Calculated properties

Within HSE06, GaO4Sb in I4_1md, no. 109 is found to have a calculated min. direct gap of 2.84 eV and a calculated band gap including spin-orbit coupling of 2.85 eV.

BeCdTe2 in P4_12_12, no. 92 was studied in HSE06, where its calculated min. direct gap equals 2.45 eV.

BiNb3O9 in P21/m was studied in HSE06, where its calculated min. direct gap equals 3.44 eV.

Within HSE06, CaSm2NiO6 in P21/c (remark: 4f levels left out) is found to have a calculated min. direct gap of 3.27 eV and a calculated band gap including spin-orbit coupling of 3.17 eV.

O2Sc2Te in I4/mmm, no. 139 was studied in HSE06, where its calculated min. direct gap equals 2.48 eV.

Ba3O9PdRu2 in P6_3/mmc, no. 194 was studied in HSE06, where its calculated min. direct gap equals 2.16 eV.

Within HSE06, Ag2KO4Sb in P4_122, no. 91 is found to have a calculated min. direct gap of 2.20 eV.

Within HSE06, Cs2PtSTe2 in P2_1/m, no. 11 is found to have a calculated min. direct gap of 1.65 eV and a calculated band gap including spin-orbit coupling of 1.41 eV.

Within HSE06, CuHTe in P2_13, no. 198 is found to have a calculated min. direct gap of 2.23 eV.

Within HSE06, Mg2GeO4 in Imma is found to have a calculated min. direct gap of 4.92 eV and a calculated band gap including spin-orbit coupling of 4.92 eV. When Mg2GeO4 (spinel, Fd-3m) is measured, the optical gap is 5.1 eV (film, spectroscopic ellipsometry).

HoPSe4 in P-1 was studied in HSE06 (remark: 4f levels left out), where its calculated min. direct gap equals 2.04 eV and its calculated band gap including spin-orbit coupling equals 1.95 eV.

Li2O3Zr in Fddd, no. 70 was studied in HSE06, where its calculated min. direct gap equals 5.57 eV and its calculated band gap including spin-orbit coupling equals 5.56 eV. Measurements on Li2O3Zr (C2/c) find a smallest direct gap of 5.5 eV (powder, UV-vis diffuse reflectance).